Calculations on orthorhombic CaCoCu4O6 (Pmm2) with PBEsol+SOC yield a total magnetic moment per atom of 0.21 Bohr magnetons per atom.
Calculations on AgPtAu<sub>6</sub> (I4/mmm, No. 139) ((110) plane strained biaxially by +2.25%) with HSE06 hybrid DFT yield a calculated energy band gap of 0.00 eV.
With SevenNet-l3i5 (machine-learned potential), we obtain for HgTl2PbBr4 (C2/m) (-1.5% biaxial strain in the (100) plane, other dimensions held) (remark: doubtful: it relaxed to a cell whose proportions differ from the given one's by over 8%) a strain energy of 0.790 meV per atom and a half-trace of the in-plane stress tensor (compression negative) of -0.236 GPa.
With DFT (PBEsol), we obtain for Gd<sub>2</sub>Mn<sub>2</sub>O<sub>7</sub> (C2/m, No. 12) (uniaxially strained by -1.2% along [100]) a DOS within ~0.4 eV of E<sub>F</sub> of 0.309 states/eV per atom, a spin polarization ratio near the Fermi energy of 84.80 %, a largest atomic spin magnetic moment of 6.823 μ_B, a strain energy of 0.807 meV per atom and a σ<sub>uniaxial</sub> (tensile > 0) of -1.358 GPa.
With HSE06 hybrid DFT, we obtain for ZrMoSe<sub>2</sub>Te<sub>2</sub> (P2/m, No. 10) a total magnetic moment per atom of 0.30 Bohr magnetons per atom.
With WC, we obtain for Ta<sub>3</sub>MoCo<sub>2</sub>Cu<sub>2</sub> (P4mm, No. 99) a total magnetic moment per atom of 0.18 Bohr magnetons per atom.
Calculations on Mg<sub>6</sub>PbO<sub>8</sub> (Fm-3m, No. 225) with RPA@r2SCAN yield a ΔH<sub>f</sub> of -2.53 eV per atom.
Calculations on GaBPAs (R3m, No. 160) with M06-SX yield a calculated minimum vertical band gap of 1.151 eV.
With SevenNet-l3i5 (machine-learned potential), we obtain for YCo<sub>2</sub>As<sub>2</sub> (I4/mmm, No. 139) a ΔH<sub>f</sub> of -0.75 eV per atom.
Calculations on FeSi2 (Fm-3m) (+1.5% biaxial strain in the (111) plane) with r2SCAN meta-GGA yield a volume per atom of 12.9 A^3/atom. As measured, unstrained FeSi2 (P4/mmm) has a volume of 12.88 Å³/atom (diffraction).
Calculations on C<sub>11</sub>H<sub>24</sub>Cl<sub>6</sub>Ga<sub>2</sub>Te<sub>2</sub> (P-1, No. 2) with HSE06+D3 yield a calculated minimum vertical band gap of 5.086 eV.
With CHGNet 0.3.0 (machine-learned potential), we obtain for Sc<sub>6</sub>Ru<sub>4</sub>FeCo (P4/mmm, No. 123) (uniaxially strained by +1% along [100]) a strain energy of 0.266 meV per atom and a σ<sub>uniaxial</sub> (tensile > 0) of 0.535 GPa.
With HSE06 hybrid DFT, we obtain for WRu<sub>4</sub>NiAl<sub>2</sub> (R-3m, No. 166) ((10-10) plane strained biaxially by -1.2%) a DOS within ~0.2 eV of E<sub>F</sub> of 0.439 states/eV per atom, a strain energy of 6.233 meV per atom and a half-trace of the in-plane stress tensor (compression negative) of -6.378 GPa.
With PET-OMAD-S (machine-learned potential), we obtain for Cu<sub>2</sub>SnAs<sub>2</sub> (I-42d, No. 122) a ΔH<sub>f</sub> of 0.18 eV per atom.
With GLLB-SC, we obtain for BaPbSn2O6 (Amm2) (+1% biaxial strain in the (001) plane) a calculated minimum vertical band gap of 3.086 eV.
With DFT (PBEsol), we obtain for GdRu<sub>2</sub>GeSi (I4mm, No. 107) a ΔH<sub>f</sub> of -0.80 eV per atom.